With PBEsol, we obtain for TaNbC (space group P3m1) (P3m1 order with 10% unlike pairs) a density of states within about 0.4 eV of the Fermi level of 0.391 states/eV per atom.
With PBE, we obtain for Ge2SiN4 (space group P21/m, no. 11) ((001) in-plane biaxial strain of +3%) a volume of 12.4 Å³/atom.
Calculations on zinc-blende CoN (-1.2% [111] uniaxial strain) with PET-OMAD-S (machine-learned potential) yield a lowest optical phonon at the zone centre (negative if imaginary) of 620.7 cm⁻¹.
With PBEsol, we obtain for anhydrite (CaSO4) ((010) in-plane biaxial strain of -1.5%) a volume of 12.3 Å³/atom. When unstrained CaSO4 (Cmcm) is measured, the volume is 12.76 Å³/atom (diffraction).
With AM05, we obtain for Mn3GaN (space group P4/mmm, no. 123) (in the unit cell of Mn3NiN) a net moment of 0.00 μB/atom.
With PBEsol, we obtain for NaNO2 (space group Imm2) a lowest optical phonon at the zone centre (negative if imaginary) of 129.0 cm⁻¹, a mean electronic relative permittivity of 2.281 and a long-wavelength refractive index (mean over directions) of 1.510. As measured, it has a refractive index of 1.4125 (single crystal, at 576.2 nm, middle principal value).
With LDA, we obtain for Pb3HfTi2O9 (space group Cmmm, no. 65) a mean electron mass of 0.69 m_e.
Calculations on Fe4Ni (space group R-3m, no. 166) with EAM (force field) yield a lowest optical phonon at the zone centre (negative if imaginary) of 192.9 cm⁻¹.
Calculations on CdHgCl4 (space group P-4m2, no. 115) with PBEsol+D3(BJ) (remark: doubtful: it includes the strain energy of another functional's geometry) yield an energy of formation of -0.90 eV/atom.
Calculations on Sr2FeB6O12 (space group P-1, no. 2) with PBE+U yield a lattice constant a of 6.895 Å, a lattice constant b of 6.963 Å and a lattice constant c of 6.964 Å.
Calculations on YInN2 (space group C2/m, no. 12) (C2/m ordered phase) with PBEsol yield an energy relative to the Cm order of 20.78 meV/atom.
Calculations on L12 Ni3Fe (space group Pm-3m) with PBE yield a lattice constant a of 3.543 Å, a density of 8.662 g/cm³, a mean distance to the nearest neighbour of 2.505 Å, a shortest distance from Ni to its first shell of neighbours of 2.505 Å and a longest distance from Ni to its first shell of neighbours of 2.505 Å. In the lab, it shows a = 3.54 Å (L1_2).
With rSCAN, we obtain for BAlN2 (space group P-4m2) an energy of formation of -1.19 eV/atom.
Calculations on ScInGa2O6 (space group R3, no. 146) with PBEsol yield a shear modulus (Hill average) of 78.51 GPa, a Young's modulus (Hill average) of 207.7 GPa, an elastic constant C11 of 328.0 GPa, an elastic constant C12 of 164.2 GPa and an elastic constant C13 of 124.6 GPa.
Calculations on BaSrHfSnO6 (space group P42/mmc, no. 131) with MACE-MPA-0 (machine-learned potential) yield a bulk modulus of 145 GPa.
Calculations on Sc2In2GaN5 (space group R3m) with PBEsol yield a calculated band gap of 0.96 eV.
Calculations on SnSiO4 (space group C2221) with MACE-MPA-0 (machine-learned potential) yield a bulk modulus of 19 GPa.
Calculations on PbTi2HfO6 (space group P4/mmm) with PBEsol yield a density of states within about 0.2 eV of the Fermi level of 0.295 states/eV per atom.
Calculations on LaScO3 (space group P3m1, no. 156) with HSE06 yield a calculated smallest direct gap of 5.375 eV. Experimentally, LaScO3 (Pnma) has a band gap of 6.0 eV (onset of optical conductivity).
With PBE+D3(BJ), we obtain for WMoSe4 (space group Pmma, no. 51) ((100) in-plane biaxial strain of +1%) a volume of 20.1 Å³/atom.
With SevenNet-l3i5 (machine-learned potential), we obtain for AgHgN (space group P-6m2) (remark: doubtful: the cell is unstable against strain in DFT) a shear modulus (Hill average) of 15.96 GPa, a Young's modulus (Hill average) of 44.61 GPa, an elastic constant C11 of 92.35 GPa, an elastic constant C12 of 72.11 GPa, an elastic constant C13 of 42.13 GPa and an elastic constant C33 of 159.7 GPa.
Calculations on LiSbTe2 (space group R-3m, no. 166) with PBEsol yield a calculated band gap of 0.67 eV.
Calculations on InAl4P5 (space group R3m, no. 160) (-1% [0001] uniaxial strain) with SevenNet-l3i5 (machine-learned potential) yield an energy relative to the unstrained cell of 0.938 meV/atom and a uniaxial stress, positive in tension of -1.367 GPa.
With MACE-MPA-0 (machine-learned potential), we obtain for Cd3MnO4 (space group Pm-3m, no. 221) a volume of 13.2 Å³/atom.